[rSCAN] MoTe₂ (molybdenum ditelluride), 2D slab: EA = 3.98 eV
[DFT (PBEsol)] Ca3Ag3P2As (P-6): average volume per atom = 19.7 Å³/atom
[DFT (r2SCAN)] RbWN₂F (#123): a = 3.960 Å, c-axis lattice parameter = 4.383 Å, density ρ = 7.645 g/cm3, mean nearest-neighbour distance = 2.186 Å
[HSE06@PBE] KBiHf2O6 (Pmm2), at 10 GPa: calculated band-gap energy = 5.13 eV
[DFT (PBE)] rock-salt gallium nitride (#225): K0 = 208 GPa; vs observed: bulk modulus = 208 GPa (rock salt, high-pressure phase, bulk sample, high-pressure X-ray diffraction)
[DFT (PBE)] ordered In₀.₂₅Ga₀.₇₅Sb (#160), at 4 GPa: wavenumber of the lowest-lying optical phonon at the Brillouin zone centre (negative if imaginary) = 25.14 cm^-1
[MACE-MPA-0 (machine-learned potential)] ordered Cd₀.₂Mg₀.₈S (#160): K0 = 54 GPa
[MACE-MPA-0 (machine-learned potential)] LaScO₃ (lanthanum scandate) (#140): average volume per atom = 13.4 Å³/atom; vs observed: LaScO3 (Pnma): volume = 13.31 Å³/atom (diffraction)